According to DFT (r2SCAN), triclinic ScGaGeSiO7 (P1) has an electron effective mass m* of 0.47 m₀.

According to r2SCAN+D4, BiSbAsPO8 (Pm) has a volume of 14.0 Å³ per atom.

According to PET-OMAD-S (machine-learned potential), monoclinic Al2In6Sb7As (Cm) has a VRH shear modulus G of 21.10 GPa, a Hill-averaged Young's modulus of 54.66 GPa, a highest Γ-point phonon frequency of the simulation cell of 309.2 cm-1, an enthalpy of mixing ΔH_mix from the Fmm2 end members In8Sb7As and Al8Sb7As of 4.023 meV/atom, a Voigt-Reuss-Hill Poisson ratio ν_VRH of 0.295 and an empirical-model Hv of 3.185 GPa.

At the DFT-PBEsol level, zinc-blende gallium(III) nitride (F-43m) shows a volume of 11.4 Å³ per atom. Experimentally, GaN (P63mc) has a volume of 11.52 Å³/atom (diffraction).

At the DFT (LDA) level, monoclinic YSc3In2P5N (C2/m) shows a volume of 18.3 Å³ per atom.

At the optB88-vdW level, rhombohedral HfZrMoW3 (R3m) (remark: doubtful: it includes the strain energy of another functional's geometry) shows an E_form of -0.15 eV atom⁻¹.

At the DFT (r2SCAN) level, tetragonal ordered Zn0.5Cd0.5O(110) surface (P4/mmm) (d_slab = 6.9 Å) shows a γ_surf of 0.61 J/m^2.

At the DFT-PBE level, the (0001) surface of 4H-Ag (P63/mmc) (7.1 Å film) shows an average DOS within approximately ±0.2 eV of the Fermi level of 0.296 states/eV per atom.